| formula | space group | theory | remark | formation energy [eV/atom] | experiment |
|---|---|---|---|---|---|
| Al$_{3}$CuPtCo | No. 99 | PET-OMat-S (machine-learned potential) | - | -0.58 | - |
| BaGaGeH | P3m1 | PET-OMAD-S (machine-learned potential) | - | -0.55 | - |
| TiTaNb2 | Fm-3m | PBE | doubtful: it includes the strain energy of another functional's geometry | 0.04 | - |
| NbTaCN | No. 156 | r2SCAN | - | -0.71 | - |
| shandite-type Ni3Sn2S2 | R-3m | r2SCAN | - | -0.40 | - |
| Pb$_{3}$MgSe$_{4}$ | No. 221 | PBEsol | - | -0.64 | - |
| AlInScN$_{3}$ | No. 156 | PW91 | - | -0.85 | - |
| WSiC2 | P3m1 | rev-vdW-DF2 | - | 0.22 | - |
| FeSi-type AlPt | - | r2SCAN | doubtful: it includes the strain energy of another functional's geometry | -1.12 | formation enthalpy = -47.95 kcal/mol (298 K) |
| PdHfSi | No. 216 | PET-OMAD-S (machine-learned potential) | - | -0.77 | - |
| TaHfCN | No. 123 | PBE | - | -1.07 | - |
| ordered KO$_{3}$Br$_{0.5}$Cl$_{0.5}$ | No. 160 | r2SCAN+rVV10 | doubtful: it includes the strain energy of another functional's geometry | -0.84 | - |
| M'-yttrium tantalate | No. 13 | rSCAN | doubtful: it includes the strain energy of another functional's geometry | -3.62 | formation enthalpy = -2067 kJ/mol (M' monoclinic, powder, 298 K, oxide melt solution calorimetry with literature oxide enthalpies) |
| RhLaSi$_{3}$ | No. 107 | revPBE | doubtful: it includes the strain energy of another functional's geometry | -0.81 | - |
| RuTiGe | No. 129 | r2SCAN | - | -0.59 | - |
| MoHfC | No. 156 | PET-OMat-S (machine-learned potential) | - | -0.46 | - |
| AlTi$_{3}$B | No. 221 | PBEsol | - | -0.40 | - |
| Mo$_{2}$AsB | No. 187 | PBE | doubtful: it includes the strain energy of another functional's geometry | -0.12 | - |
| GaYN$_{2}$ | No. 115 | PBEsol | - | -0.91 | - |
| HgMg$_{2}$SSe$_{2}$ | No. 119 | r2SCAN | doubtful: it includes the strain energy of another functional's geometry | -1.10 | - |
| wurtzite AlAs | P63mc | PBE | - | -0.48 | AlAs (F-43m): formation enthalpy = -27.8 kcal/mol (298 K) |
| γ-TiAl | P4/mmm | PBE | - | -0.41 | formation enthalpy = -72.7 kJ/mol |
| ordered HgSe$_{0.25}$Te$_{0.75}$ | No. 115 | PBEsol | - | -0.15 | - |
| AlIn2P2As | I-4m2 | PBEsol | - | -0.30 | - |
| Al$_{2}$SnC$_{2}$ | No. 164 | PBE | doubtful: it includes the strain energy of another functional's geometry | 0.37 | - |
| PtCu | Pmmn | r2SCAN | - | -0.11 | - |
| HgZn2SSe2 | I-4m2 | optB88-vdW | - | -0.66 | - |
| VAs (vanadium arsenide) | No. 194 | PBE | - | -0.46 | - |
| HfZrCN | No. 123 | r2SCAN | - | -1.56 | - |
| Ag2Sn | R-3m | PBEsol | - | 0.04 | - |
| Ru$_{3}$Ta$_{2}$Ti | No. 123 | PBEsol | - | -0.45 | - |
| ordered Cd$_{0.5}$Mg$_{0.5}$S | No. 156 | LDA | - | -1.11 | - |